Calculated properties

r2SCAN predicts that Ag3ZnF6 in P21/c has a percentage of the positive CTE contribution offset by negative-Grüneisen modes at 300 K (r2SCAN) of 16 %, an α_V/3 at 300 K (r2SCAN, full QHA) of 15.6 ×10⁻⁶ K⁻¹ and a relaxation strength for thermoelastic damping (TED) at 300 K from r2SCAN of 12.84 parts per thousand.

r2SCAN+U gives FeAlTiO5 in Cmc2_1 an energy by which FM order is favored over the best competing order of -101 meV per magnetic atom.

r2SCAN+U predicts that In3VO6 in Ia-3 (temperature: 300, grain: 20) has a four-phonon contribution to the total scattering rate of heat-carrying phonons at 300 K (BTE, r2SCAN+U) of 2.0 % and a phonon mean free path at 50% cumulative lattice thermal conductivity at 300 K (BTE, r2SCAN+U) of 6.1 nm.

r2SCAN predicts that the (11-20) surface of Zr5Sn3B in P63/mcm has a surface energy per unit area of 1.6 J/m^2.

r2SCAN predicts that the (001) surface of Zr3Rh in I-42m has a surface energy per unit area of 1.8 J/m^2.

r2SCAN predicts that Ca2Cu7Al3 in P2/m has a calculated density of 5.34 g/cm^3, a signed distance to the hull of all other phases (positive above) of 5 meV per atom, a cohesive energy of 3.77 eV/atom and a N(E_F) of 0.45 per eV per atom.

BSE on r2SCAN predicts that CrVO4-type indium(III) phosphate has an oxygen K-edge XANES linear dichroic signal of 2.87 Mb and an energy of the first O K-edge peak below the conduction band minimum (BSE) of -3.2 eV.

r2SCAN gives MgZr8 in Cmcm an atomic volume of 23 Å³/atom.

r2SCAN predicts that Cu3PSe4 (copper selenophosphate) in Pmn2_1 has an atomic volume of 20 Å³/atom. As measured, it has a volume of 20.45 Å³/atom (diffraction).

strained cells' stresses (r2SCAN) predicts that tetradymite-type Sb2Te2S (temperature: 600, bands: hse06, carriers: electrons, doping: 19) has an AMSET input longitudinal modulus of 41 GPa.

r2SCAN gives Bi3FeO7 in P2_1 a calculated density of 8.64 g/cm^3 and a cohesive energy of 4.07 eV/atom.

Meep, on r2SCAN gives Mg3ZnGa3 in C2/m a wire-grid polarizer extinction ratio at 365 nm of 30.2 dB and an optical transmission through the wire-grid polarizer (WGP) at 365 nm of 78 %.

r2SCAN predicts that Fe4CoAl2 in I4/mmm has a magnetic moment of 1.4 Bohr magnetons per atom.

HSE06 gives Hf3SnO8 in P1 a formation energy per atom of -3.1 eV/atom.

r2SCAN predicts that the (11-26) surface of Hf3O in R-3c has a surface energy per unit area of 2.2 J/m^2.

r2SCAN+rVV10 gives orthorhombic silicon phosphide in Cmc2_1 a formation energy per atom of -0.2 eV/atom. Experimentally, it has a formation enthalpy of -61.9 kJ/mol, or -0.321 eV/atom (298 K).